## B1 KF
GW (G₀W₀@PBEsol) results
calculated smallest direct gap: 9.879 eV
measured: band gap = 10.7 eV (rocksalt)

## Ba₂ZrTiO₆ (Fm3̄m), +1.5% (001) biaxial strain, out-of-plane dimension fixed
B3LYP results
calculated smallest direct gap: 4.106 eV

## α-Al2O3 (R-3c)
GW (G₀W₀@PBE) results
calculated smallest direct gap: 8.837 eV
measured: band gap = 9.0 eV (sapphire, 300 K)

## SiGe7 (P-43m), -0.5% biaxial strain in the (001) plane
GFN1-xTB (tight binding) results
calculated smallest direct gap: 0.221 eV

## BaAl₂SnO₆ (R32)
PBE results
calculated smallest direct gap: 0.385 eV

## Ga2Al2SiO8 (C2/m)
r2SCAN+D3(BJ) results
calculated smallest direct gap: 4.539 eV

## Hf₂ZrTiO₈ (Pmm2), under 4.5 GPa pressure
rSCAN results
calculated smallest direct gap: 3.277 eV

## Y₂Bi₂Se₃Te₃ (Cm)
PBE0@PBE results
calculated smallest direct gap: 2.053 eV

## In₃GaTe₂Se₂ (F222), under uniaxial strain of +2% in the [001] direction
r2SCAN results
calculated smallest direct gap: 0.252 eV

## InGaS3 (R-3)
PBE results
calculated smallest direct gap: 0.474 eV
measured: InGaS3 (P61): band gap = 2.73 eV (imaging spectroscopic ellipsometry)

## LaCuOSe (P4/nmm), on the lattice of LaCuOTe
PBEsol results
calculated smallest direct gap: 0.826 eV
measured: unstrained LaCuOSe (P4/nmm): band gap = 2.8 eV (direct)

## monoclinic NaOH
PBE+D4 results
calculated smallest direct gap: 3.136 eV

## YSc₂N₃ (I4/mmm), +1.6% equibiaxial strain in (001)
LAK results
calculated smallest direct gap: 0.961 eV

## H2TeO3 (P1), at 10 GPa
PBEsol+D3 results
calculated smallest direct gap: 3.380 eV

## PbZnS₂ (R3̄m)
PBE results
remark: doubtful: the gap is so narrow that the bands may be crossed or inverted
calculated smallest direct gap: 0.975 eV

## Ga₃AlAs₄ (Amm2), under uniaxial strain of -4.5% in the [001] direction
HSE06@PBE results
calculated smallest direct gap: 0.986 eV
measured: Ga0.75Al0.25As (alloy, F-43m): band gap = 1.81 eV (film, 300 K, direct, reflectivity)

## Cd3PbS2Se2 (Pm)
GLLB-SC results
calculated smallest direct gap: 2.157 eV

## WS₂, two-dimensional crystal, both in-plane lattice constants changed by -2%
HSE06 results
calculated smallest direct gap: 2.640 eV

## KScHf₂O₆ (P4/mmm)
SCAN results
calculated smallest direct gap: 2.493 eV

## TeI, two-dimensional crystal, both in-plane lattice constants changed by -1.5%
HSE06@PBE results
calculated smallest direct gap: 1.503 eV

## GeBrI, sheet
HSE06@PBE results
calculated smallest direct gap: 3.509 eV

## LaAgOS (P4/nmm)
PBEsol results
calculated smallest direct gap: 1.322 eV

## HfSnS₄ (P3m1), +2% equibiaxial strain in (0001)
LDA results
calculated smallest direct gap: 1.488 eV

## 3C-SiC (F-43m), +3% shear strain between [001] and [110]
GFN1-xTB (tight binding) results
calculated smallest direct gap: 3.708 eV
measured: unstrained SiC (3C, F-43m): smallest direct gap = 6.0 eV (298 K)